Computed values

| formula | space group | case | functional | mean atomic volume [Å³/atom] | observed |
|---|---|---|---|---|---|
| Mn3Ge | Pm-3n, No. 223 | -2% [001] uniaxial strain | DFT-PBEsol | 11.1 | - |
| CoTa2 | Fm-3m | - | RPBE | 17.7 | CoTa2 (I4/mcm): volume = 15.49 Å³/atom (diffraction) |
| ZrAl4C4 | P-3m1, No. 164 | -2% [1-100] uniaxial strain | SevenNet-0 (machine-learned potential) | 11.9 | - |
| OsK2Br6 | Fm-3m, No. 225 | -1% [001] uniaxial strain | DFT-PBEsol | 29.5 | unstrained OsK2Br6 (Fm-3m): volume = 30.35 Å³/atom (diffraction) |